{"compound": "CuInO2", "space_group": "P-6m2, no. 187", "method": "PBEsol", "formation energy [eV per atom]": -0.90}
{"compound": "TiW2NbC4", "space_group": "Pmm2, no. 25", "method": "r²SCAN", "density of states within about 0.2 eV of the Fermi level [states/eV per atom]": 0.525}
{"compound": "ordered Mg0.5Cd0.25Zn0.25O", "space_group": "Pm, no. 6", "system": "(001) in-plane biaxial strain of +1.6%", "method": "r²SCAN", "volume [Å³ per atom]": 13.0}
{"compound": "NiClBr", "system": "nanosheet", "method": "r²SCAN", "net magnetic moment [μB per atom]": 0.67}
{"compound": "Hf2ZrS6", "system": "nanosheet, under an in-plane biaxial strain of +1%", "method": "PBE", "ionization potential [eV]": 6.40}
{"compound": "Au2ZnO4", "space_group": "I41/amd, no. 141", "method": "r²SCAN", "lowest optical phonon at the zone centre (negative if imaginary) [cm⁻¹]": 54.93}
{"compound": "NaBaZrBiO6", "space_group": "F-43m, no. 216", "method": "PBE", "lattice constant a [Å]": 8.389, "density [g/cm³]": 6.262, "mean distance to the nearest neighbour [Å]": 2.263, "shortest distance from Ba to its first shell of neighbours [Å]": 2.966, "longest distance from Ba to its first shell of neighbours [Å]": 2.966}
{"compound": "ordered Mg0.5Cd0.5Co2O3", "space_group": "P3m1, no. 156", "system": "(0001) in-plane biaxial strain of +1.5%", "method": "PBE", "strain normal to the (0001) plane [%]": -1.432}
{"compound": "In3PAs2", "space_group": "P3m1, no. 156", "method": "GFN1-xTB (tight binding)", "volume [Å³ per atom]": 27.5}
{"compound": "orthorhombic ZnGeN2", "method": "PET-OMAD-S (machine-learned potential)", "energy relative to the Ima2 structure [meV/atom]": -454.5}
{"compound": "Cs2LiInI6", "space_group": "P4/mmm, no. 123", "system": "at 1 GPa", "method": "PBEsol", "volume [Å³ per atom]": 38.7}
{"compound": "rutile CrO2", "space_group": "P42/mnm, no. 136", "method": "rSCAN", "net magnetic moment [μB per atom]": 0.67, "observed": "saturation moment per atom 0.69 μB (rutile)"}
{"compound": "wurtzite MgTe", "system": "at 4 GPa", "method": "PBEsol", "lattice constant a [Å]": 4.423, "lattice constant c [Å]": 7.182, "density [g/cm³]": 4.145, "mean distance to the nearest neighbour [Å]": 2.702, "shortest distance from Mg to its first shell of neighbours [Å]": 2.702, "longest distance from Mg to its first shell of neighbours [Å]": 2.708, "observed": "MgTe (P63mc) at ambient pressure: a = 4.54, c = 7.395 Å; MgTe (wurtzite, P63mc) at ambient pressure: density 3.85 g/cm³"}
{"compound": "FeSe", "space_group": "Cmme, no. 67", "system": "+1.5% (001) biaxial strain, out-of-plane dimension fixed", "method": "rev-vdW-DF2", "mean distance to the nearest neighbour [Å]": 2.337, "shortest distance from Fe to its first shell of neighbours [Å]": 2.337, "longest distance from Fe to its first shell of neighbours [Å]": 2.629}
{"compound": "Ge2As2Te5", "space_group": "P-3m1, no. 164", "system": "(0001) in-plane biaxial strain of -2%", "method": "rev-vdW-DF2", "lattice constant a [Å]": 4.066, "lattice constant c [Å]": 17.06, "density [g/cm³]": 6.343, "mean distance to the nearest neighbour [Å]": 2.892, "shortest distance from Ge to its first shell of neighbours [Å]": 2.933, "longest distance from Ge to its first shell of neighbours [Å]": 2.961, "observed": "unstrained Ge2As2Te5 (trigonal, P-3m1): a = 4.084, c = 17.01 Å, density 6.3 g/cm³ (X-ray density)"}
{"compound": "hunchunite (Au2Pb)", "method": "PBEsol", "remark": "doubtful: differences from other cells or methods may come from unequal k-meshes, smearings or other settings", "bulk modulus [GPa]": 106}
{"compound": "BaNiSTe", "space_group": "Pmm2, no. 25", "system": "at 4 GPa", "method": "PBE", "remark": "doubtful: the average over energy may be far from the value at the Fermi level itself, and can even change the other way", "density of states within about 0.2 eV of the Fermi level [states/eV per atom]": 0.568}
{"compound": "ordered Zr0.5Hf0.5Ge", "space_group": "Pmmn, no. 59", "method": "PET-MAD-S 1.6 (machine-learned potential)", "highest zone-centre vibration of the computed cell [cm⁻¹]": 240.7}
{"compound": "Mn3Cu3ZnAl5", "space_group": "P4mm, no. 99", "method": "PET-OMat-S (machine-learned potential)", "bulk modulus [GPa]": 127}
{"compound": "Mg2ZnO3", "space_group": "P-3m1", "system": "-1% biaxial strain in the (0001) plane", "method": "PBEsol", "volume [Å³ per atom]": 11.0}
{"compound": "SnZnS2", "system": "nanosheet", "method": "PBEsol", "remark": "doubtful", "electron affinity [eV]": 4.96}
{"compound": "ordered Ge0.5Si0.5S2", "space_group": "I-4, no. 82", "method": "PBE+D3", "hole mass (harmonic mean over directions) [m_e]": 1.262}
{"compound": "ordered ZnSe0.5Te0.5", "space_group": "P3m1, no. 156", "system": "(10-10) in-plane biaxial strain of -1%", "method": "PBE", "mean electron effective mass [electron masses]": 0.08}
{"compound": "rutile VO2", "space_group": "P42/mnm, no. 136", "method": "PBE", "volume [Å³ per atom]": 9.9, "observed": "volume 9.77 Å³/atom (diffraction)"}